Calculated properties

Task: estimate the vdW-DF3-opt2 result for P substituting for Te (site 2 of 4) in HfTiSe2Te2 in No. 156 (1 in 12).
Answer: N(E) within ~0.4 eV of E_F 0.357 states/eV per atom

Q: What does GGA-PBEsol give for CaIr2GaSi in No. 129?
A: The elastic stiffness c33 is 229.6 GPa, the elastic stiffness c44 is 49.24 GPa, the Voigt-Reuss-Hill Poisson ratio ν_VRH is 0.340, the polycrystalline longitudinal elastic wave velocity v_l is 4.765 km/s, the speed of sound (shear waves, polycrystal) is 2.347 km/s and the Debye temperature derived from elastic moduli is 304.9 K.

Task: estimate the vdW-DF-cx result for Ca2Cu3 in No. 164.
Answer: bulk modulus B_0 43 GPa

Q: What does optB88-vdW give for the (110) HfNbMn2 surface in No. 225 (8.7 Å film)?
A: The net magnetization is 0.5 μB/atom.

Task: estimate the HSE result for H substituting for O (site 2 of 3) in n = 2 Ruddlesden–Popper Sr3Ti2O7 (1 in 14) (remark: doubtful).
Answer: total magnetization of the cell 0.000 Bohr magnetons and largest atomic spin magnetic moment 0.000 Bohr magnetons

Task: estimate the r2SCAN+D3(BJ)-ATM result for Li2RuBr6 in No. 162 (remark: doubtful: the run may have ended in a false, metastable or unconverged electronic or spin state).
Answer: N(E) within ~0.2 eV of E_F 0.482 states/eV per atom

Q: What does r²SCAN give for the neutral Al vacancy in Gd3AlO6 in No. 36 (40-atom cell, from the pure elements) (remark: doubtful: it includes the strain energy of another functional's geometry)?
A: The formation enthalpy is 12.0 eV.

Q: What does r²SCAN give for a neutral Te vacancy (site 4 of 4) in In7GaTe8 in C2 (32-atom cell, from the pure elements) (remark: doubtful: it includes the strain energy of another functional's geometry)?
A: The formation enthalpy is 1.4 eV.

Task: estimate the r²SCAN result for the (100) MgZn2Se3 surface in No. 119 (4.0 Å film).
Answer: ionization potential 6.2 eV

Task: estimate the r²SCAN result for the neutral Ta self-interstitial in TaNbInC in No. 187 (32-atom cell).
Answer: largest displacement magnitude among host-lattice atoms 1.804 Å

Q: What does HSE give for the (100) TiPt7 surface in No. 139 (5.8 Å film)?
A: The work function Φ is 5.4 eV.

Q: What does DFT-LDA give for Sc substituting for Cd in cadmium germanium phosphide chalcopyrite (1 in 8)?
A: The calculated largest energy gap near the Fermi level is 0.886 eV and the calculated energy gap between occupied and unoccupied states is 0.000 eV.
When undoped CdGeP2 (I-42d) is measured, the band gap is 1.8 eV.

Q: What does r²SCAN give for the (100) surface of BaAg2SnS2Se2 in C2 (8.2 Å film)?
A: The ionization potential is 5.3 eV.

Task: estimate the MS1 result for Ti substituting for Hf (3-fold site) in Hf4SeS in P-6m2 (1 in 16).
Answer: N(E) within ~0.4 eV of E_F 0.461 states/eV per atom

Q: What does r2SCAN+rVV10 give for the (11-20) Ru2PtNiAl4 surface in No. 166 (6.3 Å film)?
A: The work function Φ is 5.0 eV.

Q: What does revTPSS give for CaMg3La2Pt4 in No. 21 (remark: doubtful: it includes the strain energy of another functional's geometry)?
A: The mixing energy relative to Mg2LaPt2 and Ca2LaPt2 in the I4/mmm structure is 9.443 meV per atom.

Task: estimate the EAM (force field) result for Co2Ni3Al3 in No. 38 (remark: doubtful: it relaxed to a cell whose proportions differ from the given one's by over 8%).
Answer: bulk modulus B_0 176 GPa

Task: estimate the r²SCAN result for neutral Hf on the Zn site (site 1 of 3) in HfPd6Zn5 in No. 65 (36-atom cell).
Answer: average outward displacement of the defect's nearest neighbors 0.036 Å and largest displacement magnitude among host-lattice atoms 0.086 Å

Task: estimate the MACE-MPA-0+D3(BJ) (machine-learned potential) result for K2HgCl4 in No. 12.
Answer: arithmetic mean of the Voigt and Reuss shear moduli 7.63 GPa, Hill-averaged Young's modulus 20.01 GPa, Voigt-Reuss-Hill Poisson ratio ν_VRH 0.312, polycrystalline longitudinal elastic wave velocity v_l 2.857 km/s, speed of sound (shear waves, polycrystal) 1.495 km/s and Debye temperature derived from elastic moduli 161.6 K

Q: What does GGA-PBEsol give for Ti4TaV3N4 in I4mm?
A: The N(E) within ~0.4 eV of E_F is 0.524 states/eV per atom.

Task: estimate the HSE06@PBE result for the (10-10) surface of wurtzite BP in P63mc (13.8 Å film).
Answer: conduction band minimum below the vacuum level 4.1 eV

Task: estimate the GGA-PBEsol result for the (001) CaNiSi2 surface in No. 63 (7.8 Å film).
Answer: work function Φ 4.1 eV

Q: What does DFT-LDA give for a sheet of ZrTe2 in R-3m (4 layers)?
A: The cleaving energy is 0.2 J m-2.

Q: What does HSE give for the (101) TaRu5Si4 surface in No. 123 (11.4 Å film)?
A: The N(E) within ~0.2 eV of E_F is 0.255 states/eV per atom.